DFT results

When ordered Hg0.125Zn0.875Te (space group Pm, monoclinic) (under biaxial strain of +3% in the (010) plane) is calculated with r2SCAN, the volume is 31 Å³ per atom.
We ran MACE-MPA-0+D3(BJ) (machine-learned potential) on cubic perovskite RbPbI3 and found that its volume is 50 Å³ per atom.
When monoclinic AlNbO4 is calculated with MACE-MPA-0 (machine-learned potential), the volume is 12 Å³ per atom.
We ran PET-MAD-S 1.6 (machine-learned potential) on Be2Cd2SeTe3 (space group R3m) and found that its volume is 27 Å³ per atom.
When Zn2Hg2S3Se (space group Pmm2) (+1.6% uniaxial strain along [100]) is calculated with SevenNet-l3i5+D3(BJ) (machine-learned potential), the volume is 23 Å³ per atom.
We ran r2SCAN on Cd (space group Fm-3m) and found that its volume is 22 Å³ per atom. Experimentally, Cd (P63/mmc) has a volume of 21.59 Å³/atom (diffraction).
We ran PBE on Y4Mn13B4 (space group Cmmm, orthorhombic) and found that its volume is 15 Å³ per atom.
When Sr2HfTiO6 (space group I4/m) is calculated with PBE, the volume is 13 Å³ per atom.